Computed values

Formula & Space group & System & measured & Method & Volume per atom [Å^3/atom] \\
\hline
BaSr2Nb3O9 & P4/mmm & under biaxial strain of -1.5% in the (001) plane & - & PET-MAD-S 1.6 (machine-learned potential) & 13 \\
Sb4NBr & P3m1 & - & - & rev-vdW-DF2 & 25 \\
willemite-II Si3N4 & - & under biaxial strain of -1% in the (111) plane & unstrained Si3N4 (P63/m): volume 10.39 Å³/atom (200 K, diffraction) & SCAN & 9 \\
SnSiO4 & I41/a & - & - & MACE-MPA-0 (machine-learned potential) & 10 \\
CdPbO3 & R32 & - & - & GGA-PBE & 15 \\
RuCuAl2 & Cmmm & under biaxial strain of -1% in the (100) plane & - & PET-MAD-S 1.6 (machine-learned potential) & 13 \\
RhCuAl4 & Cmmm & at 10 GPa & - & GGA-PBE & 15 \\
Zn6SeS2Te3 & P31m & - & - & PBEsol+D3 & 24 \\